Computed values

In experiments on PbAl2O4 (P1), the volume is 14.14 Å³/atom (diffraction). DFT (r2SCAN) predicts that PbAl2O4 in P21/m has a volume of 11.6 A^3/atom. When unstrained SiC (15R, R3m) is measured, the electron mass is 1 m_e. GFN1-xTB (tight binding) gives 15R-carborundum in R3m (+0.8% uniaxial strain along [1-100]) (remark: doubtful) a CBM effective mass of 0.56 m_0. BEEF-vdW predicts that LiAuSe in Cmcm (remark: doubtful: it relaxed to a cell whose proportions differ from the given one's by over 8%) has a bulk elastic modulus of 23 GPa. DFT-PBEsol predicts that Ca4PbBi2O2 in Pmm2 (remark: doubtful: two programs disagree under PBEsol) has a lowest zone-centre optic mode frequency (negative when imaginary) of 36.42 1/cm. As measured, unstrained HgGa2Se4 (thiogallate, I-4) has a smallest direct gap of 1.95 eV (300 K, optical). DFT (r2SCAN) predicts that HgGa2Se4 in I-4 (on the lattice of HgGa2S4) has a calculated smallest valence-to-conduction band gap at the same k-point of 1.603 eV. r2SCANh gives Ca3CdO4 in Pmmm a calculated smallest valence-to-conduction band gap at the same k-point of 4.031 eV and a median energy of optical excitations of 9.812 eV. DD-r2SCANH predicts that Ag2Al2STe3 in P1 (P1 order with 50% unlike pairs) has a calculated band gap Eg of 2.37 eV. DFT (r2SCAN) gives Cd4BeS5 in I-4m2 a lowest zone-centre optic mode frequency (negative when imaginary) of 39.60 1/cm. r2SCAN+rVV10 predicts that TiSnPtS6 in P-31c has a volume of 21.1 A^3/atom. DFT-PBEsol predicts that LaCuZnGe2 in I-4m2 (remark: without LO-TO splitting) has a highest optical phonon frequency at Γ of 239 1/cm. mBJ predicts that α-CsReO4 in I41/amd (remark: doubtful) has a hole effective mass (harmonic mean over directions) of 4.787 m_0. PET-OMat-S (machine-learned potential) predicts that MgCuNiIn in F-43m has a lowest zone-centre optic mode frequency (negative when imaginary) of 109.4 1/cm. DFT-PBEsol gives UBi2O6 in P-3m1 (+2% biaxial strain in the (0001) plane) (remark: doubtful) a CBM effective mass of 4.46 m_0. PET-OMat-S+D3(BJ) (machine-learned potential) gives Cd3Zn3S2Te4 in Pm a lowest zone-centre optic mode frequency (negative when imaginary) of 20.05 1/cm. TASK gives PbGe4SiN8 in I-4 (+1.6% uniaxial strain along [001]) a calculated smallest valence-to-conduction band gap at the same k-point of 2.229 eV. Experiment gives unstrained Co2MnGa (L21 full Heusler (Cu2MnAl type), Fm-3m) a saturation moment per atom of 1.012 μB (magnetometry). DFT-PBEsol predicts that Heusler Co2MnGa in Fm-3m (+1.2% biaxial strain in the (001) plane) has a magnetization M of 1.02 μB per atom.